Calculated properties

At the RPBE level, CsCl-type LiAg (Pm-3m) (compare: structure) shows a volume in RPBE of 17.00 Å³ per atom and a formation energy in RPBE of -0.221 eV per atom. Experiment gives it a volume of 15.90 Å³/atom (diffraction).
According to RPBE, hexagonal Ru3RhB6 (ruthenium rhodium boride) (No. 187) (compare: mixture) has a volume in RPBE of 9.65 Å³ per atom and a formation energy in RPBE of -0.292 eV per atom.
According to RPBE, Co2(CN2)3 (R-3c) (compare: elements) has a volume in RPBE of 10.34 Å³ per atom and a formation energy in RPBE of 0.396 eV per atom.
According to RPBE, rhombohedral potassium bromate (KBrO3) (No. 160) (compare: mixture) has a volume in RPBE of 21.91 Å³ per atom and a formation energy in RPBE of -0.517 eV per atom. Experimentally, it has a volume of 16.95 Å³/atom (diffraction) and a formation enthalpy of -86.1 kcal/mol, or -0.7467 eV/atom (298 K).